Benchmark for C32H30Si2 (P-1)

### Volume
| source | value | notes |
|---|---|---|
| r²SCAN+rVV10 | 9.72 Å³/atom | calculated |
| lab | 10.18 Å³/atom | 145 K, diffraction |